{"compound": "cubic BAs", "method": "GGA-PBEsol", "mean atomic volume [A^3/atom]": 13.6, "observed": "volume = 13.63 Å³/atom (diffraction)"}
{"compound": "SnCdTe2", "space_group": "P-4m2", "method": "GGA-PBEsol", "mean atomic volume [A^3/atom]": 39.3}
{"compound": "cubic TiWCuNi", "space_group": "F4̄3m", "method": "GGA-PBE", "mean atomic volume [A^3/atom]": 13.9}
{"compound": "rhombohedral BaCd", "space_group": "R3̄m", "method": "LDA", "mean atomic volume [A^3/atom]": 34.0}
{"compound": "Ag", "space_group": "Fm-3m", "system": "at 9 GPa", "method": "PET-OMAD-S (machine-learned potential)", "mean atomic volume [A^3/atom]": 15.5, "observed": "Ag (Fm-3m) at ambient pressure: volume = 17.06 Å³/atom (diffraction)"}
{"compound": "trigonal CaMg₂SbAs", "space_group": "P3̄m1", "system": "2 + 2 superlattice", "method": "PET-OMAD-S (machine-learned potential)", "mean atomic volume [A^3/atom]": 25.3}
{"compound": "TiRu3Al2", "space_group": "P-3m1", "method": "GGA-PBEsol", "mean atomic volume [A^3/atom]": 13.5}
{"compound": "orthorhombic CdSe", "space_group": "Cmc2₁", "method": "GGA-PBE", "mean atomic volume [A^3/atom]": 29.9, "observed": "CdSe (P63mc): volume = 28.05 Å³/atom (diffraction)"}
{"compound": "CuPt-ordered In₀.₅Ga₀.₅P", "method": "PET-OMAD-S (machine-learned potential)", "mean atomic volume [A^3/atom]": 22.7}
{"compound": "CrB-type NiB", "system": "+2% biaxial strain in the (001) plane", "method": "PET-MAD-S 1.6 (machine-learned potential)", "mean atomic volume [A^3/atom]": 8.1, "observed": "unstrained NiB (Cmcm): volume = 8.02 Å³/atom (diffraction)"}
{"compound": "cubic Sr₃NBi", "space_group": "Pm3̄m", "method": "GGA-PBEsol", "mean atomic volume [A^3/atom]": 27.8}
{"compound": "tetragonal ordered Li₂Se₀.₅S₀.₅", "space_group": "P4/mmm", "method": "GGA-PBEsol", "mean atomic volume [A^3/atom]": 16.3}
{"compound": "anatase TiO₂", "method": "GFN1-xTB (tight binding)", "mean atomic volume [A^3/atom]": 10.2, "observed": "volume = 11.36 Å³/atom (diffraction)"}
{"compound": "zinc-blende ZnSe", "system": "-2% uniaxial strain along [111]", "method": "GGA-PBEsol", "mean atomic volume [A^3/atom]": 22.1, "observed": "unstrained ZnSe (F-43m): volume = 22.55 Å³/atom (diffraction)"}
{"compound": "NaCl-type CaS", "system": "+1.6% biaxial strain in the (111) plane", "method": "PET-OMat-S (machine-learned potential)", "mean atomic volume [A^3/atom]": 23.9, "observed": "unstrained CaS (Fm-3m): volume = 23.03 Å³/atom (diffraction)"}
{"compound": "ZrO2", "space_group": "P42/nmc", "method": "GGA-PBEsol", "mean atomic volume [A^3/atom]": 11.1, "observed": "volume = 11.13 Å³/atom (diffraction)"}
{"compound": "half-Heusler LiInGe", "space_group": "F4̄3m", "method": "vdW-DF-cx", "mean atomic volume [A^3/atom]": 21.5}
{"compound": "A15 Mo₃Ge", "space_group": "Pm3̄n", "method": "MACE-MPA-0 (machine-learned potential)", "mean atomic volume [A^3/atom]": 15.3}
{"compound": "AlBN2", "space_group": "R3m", "system": "+3% biaxial strain in the (0001) plane", "method": "GGA-PBEsol", "mean atomic volume [A^3/atom]": 8.6}
{"compound": "tetragonal YNi₂B₂C", "space_group": "I4/mmm", "method": "r²SCAN", "mean atomic volume [A^3/atom]": 10.7}
{"compound": "monoclinic LiCuO₂", "space_group": "C2/m", "method": "PBEsol+U", "mean atomic volume [A^3/atom]": 9.0}
{"compound": "A7 Sb", "method": "LDA", "mean atomic volume [A^3/atom]": 28.9, "observed": "volume = 29.99 Å³/atom (78 K, diffraction)"}
{"compound": "Ta2VCN2", "space_group": "Amm2", "method": "GGA-PBEsol", "mean atomic volume [A^3/atom]": 10.9}
{"compound": "rock-salt TiC", "space_group": "Fm-3m", "system": "-0.8% biaxial strain in the (110) plane", "method": "PET-OMAD-S (machine-learned potential)", "mean atomic volume [A^3/atom]": 9.8, "observed": "unstrained TiC (Fm-3m): volume = 10.13 Å³/atom (diffraction)"}